formula, symmetry, case, theory, remark, result, measured
CrWF6, R-3, -, DFT-PBEsol, -, magnetic moment 0.01 μB/atom, -
Al3GaTiO8, Cm, -, SevenNet-0 (machine-learned potential), -, bulk modulus 155 GPa, -
Pb5SnTe6, C2/m, -, GFN1-xTB (tight binding), -, lowest optical phonon at the zone centre (negative if imaginary) 37.61 cm⁻¹, -
orthorhombic AlMg2Pd2, Immm, -, DFT-r2SCAN, -, resistivity at 300 K 11.2 μΩ cm, -
orthorhombic O3PtSr, Imma, "(100) biaxial strain, ε = -1%", MACE-MPA-0 (machine-learned potential), -, volume 13.0 Å³/atom, -
orthorhombic O4SeTe, C2221, -, MS-B86bl, -, electron effective mass 1.20 m_e, -
rhombohedral SSbTi2, R3m, -, HSE12s+SOC, -, computed band gap 0.00 eV, -
tetragonal CaFH2Rb, P4/mmm, +0.8% strain applied along the [100] axis, PET-MAD-S 1.6+D3(BJ) (machine-learned potential), -, volume 17.8 Å³/atom, -
rhombohedral In5N4P, R3m, at 5 GPa, SevenNet-l3i5 (machine-learned potential), -, lowest optical phonon at the zone centre (negative if imaginary) 35.18 cm⁻¹, -
trigonal Cd2Se3Zn, P3m1, keeping the Cd2ZnS3 lattice, DFT-HSE06, -, computed band gap 1.95 eV, "unstrained Cd2Se3Zn (alloy, P63mc): band gap = 1.99 eV (295 K, photoluminescence)"
rhombohedral Cd2KMg2P3, R-3m, -, PET-OMat-S (machine-learned potential), -, shear modulus (Hill average) 25.37 GPa; Young's modulus (Hill average) 62.88 GPa; elastic constant C11 95.48 GPa; elastic constant C12 35.78 GPa; elastic constant C13 14.87 GPa; elastic constant C33 57.84 GPa, -
orthorhombic HfSe2, Pca21, -, DFT-r2SCAN, without LO-TO splitting, highest zone-center phonon 234 cm-1, -